First-principles data

| Compound | Space group | Case | Method | Bulk modulus [GPa] | measured |
|---|---|---|---|---|---|
| CaMgTaN₃ | C2, no. 5 | - | PET-MAD-S 1.6 (machine-learned potential) | 133 | - |
| AuAlSn | P4₂/mmc, no. 131 | (1,1) superlattice | SevenNet-l3i5 (machine-learned potential) | 80 | - |
| TiIr₂Cu | P4/mmm, no. 123 | - | PET-OMat-S (machine-learned potential) | 229 | - |
| Eu₂Li₂Te₂HF | P2₁/m, no. 11 | (2,2) superlattice | PBEsol | 42 | - |
| CuInSeS | Pmm2, no. 25 | (3,3) superlattice | r2SCAN | 67 | - |
| Nb₂Fe | I4/mmm, no. 139 | - | r2SCAN | 171 | - |
| Hf₄Ni | I4/mmm, no. 139 | - | PET-OMat-S (machine-learned potential) | 106 | - |
| Er₂Ir₃Ga | R-3m, no. 166 | - | MACE-MPA-0 (machine-learned potential) | 157 | - |
| Mn₄FeCoGe₂ | P-4m2, no. 115 | (1,1) superlattice | MACE-MPA-0 (machine-learned potential) | 138 | - |
| BaCa₂Mg | P4mm, no. 99 | - | r2SCAN | 16 | - |
| ordered Zr₀.₅Ti₀.₅MnCoGa | P-4m2, no. 115 | (1,1) superlattice | MACE-MPA-0 (machine-learned potential) | 139 | - |
| Ti₄Ga₂GeC | P-3m1, no. 164 | (1,1) superlattice | SevenNet-0 (machine-learned potential) | 125 | - |
| WNi₄ | Immm, no. 71 | - | MACE-MPA-0 (machine-learned potential) | 214 | - |
| ordered Cs₀.₅Rb₀.₅Mg₀.₅Cd₀.₅Sb | Pmm2, no. 25 | (1,1) superlattice | PET-OMAD-S (machine-learned potential) | 19 | - |
| BaSiGe | P2/m, no. 10 | (1,1) superlattice | SevenNet-l3i5 (machine-learned potential) | 41 | - |
| YNi2In | Pmma | - | r2SCAN | 99 | - |
| ordered Ta₀.₅Nb₀.₅Ir₃ | P-3m1, no. 164 | (2,2) superlattice | PET-OMat-S (machine-learned potential) | 311 | - |
| AlB2-type TaB2 | P6/mmm | - | r2SCAN | 317 | bulk modulus = 336.3 GPa (AlB2-type hexagonal, powder, equation of state from high-pressure X-ray diffraction) |
| BaSrGaNbO₆ | F-43m, no. 216 | (1,1) superlattice | SevenNet-0 (machine-learned potential) | 148 | - |
| ZrTaC₂ | R-3m, no. 166 | (1,1) superlattice | PBEsol | 289 | - |
| Ti₂Ta₂NbWCo₂ | P-4m2, no. 115 | (1,1) superlattice | PET-OMat-S (machine-learned potential) | 182 | - |
| Sb₂As₅P₅ | Pc, no. 7 | (2,2) superlattice | PET-OMAD-S (machine-learned potential) | 32 | - |
| MnCo2Sn | P4/mmm | - | r2SCAN | 151 | - |
| ordered Cd₀.₅Hg₀.₅Te | P3m1, no. 156 | (3,3) superlattice | Stillinger-Weber (force field) | 42 | - |